Calculations on YF3 (yttrium fluoride) in Cmcm, #63 with DFT-r2SCAN yield an electronic permittivity of 2.57, an ionic permittivity of 6.95, a refractive index of 1.60, a birefringence of 0.071, a reflectance below the gap of 0.054 and an electronic polarisability of 3.92 Å³ per formula unit. In experiments on YF3 (Pnma), the electronic permittivity is 2.289 (along a, 295 K, polarized infrared reflectance) and the refractive index is 1.46 (at 2500 nm).

With HSE06 + SOC, we obtain for n-type carriers in Pb2SiO4 in P-1, #2 a Seebeck coefficient at 300 K (doping 1e+18 per cm³) of -571 μV/K, a Seebeck coefficient at 300 K (doping 1e+19 per cm³) of -376 μV/K, a Seebeck coefficient at 300 K (doping 1e+20 per cm³) of -204 μV/K and a Seebeck coefficient at 300 K (doping 1e+21 per cm³) of -58 μV/K.